Simulation summary

orthorhombic LiNdO6Ti2 (space group Pmc21, no. 26) was studied in DFT (r2SCAN), where its electronic permittivity by r2SCAN equals 5.15. monoclinic AsGa3SeTe2 (space group Cm, no. 8) was studied in DFT (r2SCAN), where its electronic permittivity by r2SCAN equals 9.51. Within DFT (r2SCAN), Mg2CdO3 (space group P-3m1) is found to have an electronic permittivity by r2SCAN of 3.78. cubic CsO3Pa (space group Pm-3m, no. 221) was studied in DFT (r2SCAN), where its electronic permittivity by r2SCAN equals 4.59. luzonite-type Ga3InP4 was studied in DFT (r2SCAN), where its electronic permittivity by r2SCAN equals 9.54. orthorhombic O3Rb2Ti (space group Cmce, no. 64) was studied in DFT (r2SCAN), where its electronic permittivity by r2SCAN equals 2.85. AgInSnSe4 (space group I-4) was studied in DFT (r2SCAN), where its electronic permittivity by r2SCAN equals 7.58. Within DFT (r2SCAN), barium tetragermanate-type BaO9Si4 (space group P321, no. 150) is found to have an electronic permittivity by r2SCAN of 2.86. rhombohedral BiS2Tl (space group R-3m, no. 166) was studied in DFT (r2SCAN), where its electronic permittivity by r2SCAN equals 12.96. triclinic Ga3InO6 (space group P-1, no. 2) was studied in DFT (r2SCAN), where its electronic permittivity by r2SCAN equals 3.84. Within DFT (r2SCAN), rhombohedral GeScSe3 (space group R-3, no. 148) is found to have an electronic permittivity by r2SCAN of 7.88. monoclinic Se3Zr (space group P21/m, no. 11) was studied in DFT (r2SCAN), where its electronic permittivity by r2SCAN equals 9.30. Within DFT (r2SCAN), Ag2ZnGeTe4 (space group I-4) is found to have an electronic permittivity by r2SCAN of 11.76. brownmillerite Ba2In2O5 was studied in DFT (r2SCAN), where its electronic permittivity by r2SCAN equals 4.16. Within DFT (r2SCAN), monoclinic CuGa5Se8 (space group C2, no. 5) is found to have an electronic permittivity by r2SCAN of 7.78. When CuGa5Se8 (tetragonal ordered vacancy compound, I-42m) is measured, the electronic permittivity is 7 (300 K, spectroscopic ellipsometry). orthorhombic AsSSc (space group Pnma, no. 62) was studied in DFT (r2SCAN), where its electronic permittivity by r2SCAN equals 14.52. In2Te2Se (space group Cc) was studied in DFT (r2SCAN), where its electronic permittivity by r2SCAN equals 8.08. Within DFT (r2SCAN), monoclinic P2Se6TlY (space group P21, no. 4) is found to have an electronic permittivity by r2SCAN of 7.05. Within DFT (r2SCAN), cubic Ba2PtTe (space group Fm-3m, no. 225) is found to have an electronic permittivity by r2SCAN of 11.07. orthorhombic GePdS (space group Pca21, no. 29) was studied in DFT (r2SCAN), where its electronic permittivity by r2SCAN equals 21.51. Tl2Cu2Hf3Se8 (space group C2/m) was studied in DFT (r2SCAN), where its electronic permittivity by r2SCAN equals 9.91. cubic Be3Te4Zn (space group P-43m, no. 215) was studied in DFT (r2SCAN), where its electronic permittivity by r2SCAN equals 7.13. Within DFT (r2SCAN), orthorhombic MgSiN2 (space group Pna21) is found to have an electronic permittivity by r2SCAN of 4.07. monoclinic Mg4O5Zn (space group C2/m, no. 12) was studied in DFT (r2SCAN), where its electronic permittivity by r2SCAN equals 3.27. Within DFT (r2SCAN), tetragonal ClF2In (space group P42/mnm, no. 136) is found to have an electronic permittivity by r2SCAN of 2.75. monoclinic Ge2K2O5 (space group Cc, no. 9) was studied in DFT (r2SCAN), where its electronic permittivity by r2SCAN equals 2.66. Within DFT (r2SCAN), tetragonal Ga8Mg3N16PbSn4 (space group I-4m2, no. 119) is found to have an electronic permittivity by r2SCAN of 7.14. Within DFT (r2SCAN), triclinic MgMoO4 (space group P-1, no. 2) is found to have an electronic permittivity by r2SCAN of 4.47. cubic Ba2O12Si3Zr2 (space group P213, no. 198) was studied in DFT (r2SCAN), where its electronic permittivity by r2SCAN equals 3.27. Within DFT (r2SCAN), orthorhombic CaCuSe3Y (space group Cmcm, no. 63) is found to have an electronic permittivity by r2SCAN of 7.07. stannite Cu2ZnSiS4 (space group I-42m) was studied in DFT (r2SCAN), where its electronic permittivity by r2SCAN equals 6.77. Within DFT (r2SCAN), monoclinic LaSe3Sn (space group P21/c, no. 14) is found to have an electronic permittivity by r2SCAN of 8.42.